formula & symmetry & case & experiment & theory & remark & net magnetic moment [μB per atom] \\
\hline
TiCoCu2 & Pmmm & -0.75% uniaxial strain along [100] & - & DFT-PBE & - & 0.10 \\
monoclinic CrMnB8 & P2/m & - & - & DFT (LDA) & - & 0.05 \\
tetragonal Mn2Co3Au3 & P-4m2 & - & - & DFT-PBEsol & - & 1.49 \\
β-manganese monoboride & - & - & saturation moment per atom 0.96 μB (0 K) & DFT-PBEsol & - & 0.87 \\
tetragonal CoPdZn3 & P4/mmm & - & - & DFT-PBE & - & 0.00 \\
tetragonal CoNiAl2 & P4/mmm & (110)-plane biaxial strain: -1.2% & - & DFT-PBE & - & 0.11 \\
fcc nickel & - & (111)-plane biaxial strain: +2.4% & unstrained Ni (fcc, Fm-3m): saturation moment per atom 0.606 μB (0 K) & LAK & - & 0.79 \\
TaCoIr & Imma & - & - & AM05 & - & 0.24 \\
monoclinic FeNi3B4 & Cm & +1.5% [010]/[001] shear strain & - & DFT-PBEsol & - & 0.05 \\
monoclinic KCr3O8 & C2/m & +2% [001] uniaxial strain & - & DFT-PBEsol & - & 0.25 \\
TaNb3CrN5 & R3m & at 4 GPa & - & DFT (r2SCAN) & - & 0.20 \\
cubic antiperovskite Mn3ZnC & - & magnetic ordering: ferromagnetic & Mn3ZnC (cubic perovskite, Pm-3m): saturation moment per atom 0.942 μB (ferromagnetic cubic phase, extrapolated from 231 K) & LAK & - & 1.94 \\
L12 Pd3Fe & Pm-3m & - & saturation moment per atom 1.1 μB (magnetic induction) & DFT-PBEsol & - & 1.09 \\
orthorhombic lead iron tantalate & Pmm2 & +2% biaxial (010) strain at constant perpendicular cell length & - & DFT-PBE & not the ground state & 0.45 \\
trigonal copper iron selenide & P3m1 & - & - & DFT-PBE & - & 0.93 \\
9R-barium manganite & - & - & - & DFT (r2SCAN) & not the ground state & 0.60 \\
BaMnSb2 & I4/mmm & at 1 GPa & - & WC & - & 0.00 \\
tetragonal manganese nickel nitride & P4/mmm & - & - & DFT-PBE & - & 0.93 \\
monoclinic Y5V2O12 & C2/m & - & - & PBE+U & - & 0.05 \\
hexagonal MnAu3B2C2 & P-6m2 & keeping the MnRh3B2C2 lattice & - & DFT-PBEsol & - & 0.17 \\
cubic Sr2MgReO6 & Fm-3m & - & - & DFT-PBEsol & - & 0.07 \\
La2CrFeO6 & Fm-3m & - & - & DFT-PBEsol & not the ground state & 0.73 \\
orthorhombic VNbO4 & Cmmm & +1.2% [100] uniaxial strain & - & DFT-PBEsol & - & 0.30 \\
rhombohedral AlVO3 & R3c & - & - & DFT-PBE & - & 0.40 \\